| Compound | Symmetry | Theory | Result | lab value |
|---|---|---|---|---|
| NaCl-type CaTe | - | PBE | V/N 33 Å^3/atom | volume 31.93 Å³/atom (diffraction) |
| tetragonal AgHgSBr | P4/mmm | HSE06 | calculated Eg 2.2 eV | - |
| LaRu2C2 | I4/mmm | r²SCAN | heat of formation -0.1 eV/atom | - |
| Th2Pa7Co6 | R-3 | r²SCAN | heat of formation -0.1 eV/atom | - |
| orthorhombic CuS₂ | Pnnm | the RPA on formation and cohesion (on PBEsol's orbitals) | E_f (RPA) -0.15 eV/atom; RPA cohesive energy 3.02 eV/atom | - |
| Cs2AuI | R-3m | HSE06 | V/N 55 Å^3/atom | - |
| orthorhombic Sc₃Au₄Zn₂ | Amm2 | r²SCAN | magnetic moment 0.0 μB/atom | - |
| Li3YBi2 | P-3m1 | r2SCAN+rVV10 | V/N 22 Å^3/atom | - |
| rhombohedral NaSrFeIrO₆ | R3 | r2SCAN+U | maximum atomic magnetic moment μ_max 3.92 μ_B; μ_0M_s 0.00 T; energy of the lowest non-ferromagnetic order relative to the ferromagnetic state -103 meV per magnetic atom | - |
| rhombohedral RbLaRu₂O₆ | R32 | r²SCAN | V/N 12 Å^3/atom | - |
| K2Fe2Cr3O9 | P2 | r2SCAN+U | crystal density 3.94 g cm⁻³; energy above the convex hull of competing phases 34 meV atom⁻¹; N(EF) 0.09 per eV per atom | - |
| rhombohedral ordered Cs₀.₅Rb₀.₅Br | R3̄m | G0W0 with spin-orbit coupling | calculated Eg 7.1 eV | - |
| monoclinic Mn(NH₃)Se | P2₁/m | r2SCAN+rVV10 | V/N 15 Å^3/atom | - |
| triclinic C₄Cl₄ | P1̄ | r2SCAN+rVV10 | heat of formation 0.2 eV/atom | C6Cl6 (P21/c): formation enthalpy -127.6 kJ/mol (298 K, quoted from CRC Handbook) |
| tetragonal Cs₂Rb₂Al₃F₁₃ | P4/mmm | r²SCAN | crystal density 4.14 g cm⁻³; energy above the convex hull of competing phases 40 meV atom⁻¹; E_coh per atom 4.81 eV/atom | - |
| monoclinic ordered In₀.₂Al₀.₈As | P2₁ | HSE06 | calculated smallest direct band-gap energy Eg,dir 2.26 eV | - |
| monoclinic ordered K₀.₅Na₀.₅Si | C2/c | r²SCAN | V/N 29 Å^3/atom | - |
| spinel AlV₂O₄ | Fd3̄m | PBE | crystal density 4.51 g cm⁻³; energy above the convex hull of competing phases 40 meV atom⁻¹; E_coh per atom 6.22 eV/atom; N(EF) 0.41 per eV per atom | - |
| monoclinic BiCdO₂I | C2/m | r2SCAN+rVV10 | V/N 22 Å^3/atom | - |
| NaSrCdBi | F-43m | r²SCAN | calculated smallest direct band-gap energy Eg,dir 0.09 eV | - |
| monoclinic Li₂Mn₃CrO₈ | C2/m | r²SCAN | magnetic moment 0.5 μB/atom | - |
| monoclinic KSbSe₂ | C2/c | r2SCAN+rVV10 | calculated Eg 1.4 eV | - |
| trigonal MgBeSi₃C₄ | P3m1 | PBE | crystal density 3.07 g cm⁻³; energy above the convex hull of competing phases 106 meV atom⁻¹; E_coh per atom 5.67 eV/atom | - |
| NbVO4 | Pnc2 | r2SCAN+rVV10 | crystal density 5.31 g cm⁻³; energy above the convex hull of competing phases -27 meV atom⁻¹; E_coh per atom 6.71 eV/atom | - |